Computed values

formula & symmetry & case & method & result & observed \\
\hline
Zr$_{3}$Se$_{2}$Te$_{4}$ & P-3m1, trigonal & - & r2SCAN+D3(BJ) & heat of formation -1.22 eV atom⁻¹ & - \\
Co$_{2}$Y$_{2}$LaB$_{2}$O$_{3}$ & I4/mmm, tetragonal & - & rMS-RPBEl & D(E) averaged from about 0.2 eV below to about 0.2 eV above E$_{F}$ 0.291 states/eV per atom & - \\
Al$_{5}$Co$_{2}$Ti & P2/m, monoclinic & - & MACE-MPA-0 (machine-learned potential) & V/N 13.9 Å^3/atom & - \\
In2GaAs3 & C2/m & at 4 GPa & DFT-HSE06 & computed band gap 0.00 eV & - \\
Ga$_{3}$Al$_{3}$Rh$_{4}$Ir$_{2}$ & Pmmm, orthorhombic & +0.8% axial strain in the [100] direction & DFT-PBEsol & computed band gap 0.00 eV & - \\
SnPdCaGe & R3m, rhombohedral & - & vdW-DF2 & V/N 26.0 Å^3/atom & - \\
Bi$_{2}$Fr$_{9}$Sb & Immm, orthorhombic & (010) in-plane biaxial strain of -2.25% & DFT-HSE06 & cell length a 6.612 Å; lattice parameter b 9.944 Å; cell length c 19.85 Å; density 6.481 g/cm3; mean nearest-neighbor separation 4.102 Å; minimum first-shell distance around Fr 4.074 Å & - \\
AlGa$_{2}$N$_{3}$ & C222$_{1}$, orthorhombic & - & DD-PBE0 & computed band gap 3.99 eV & AlGa2N3 (alloy, P63mc): band gap 4.09 eV (film, photoluminescence peak) \\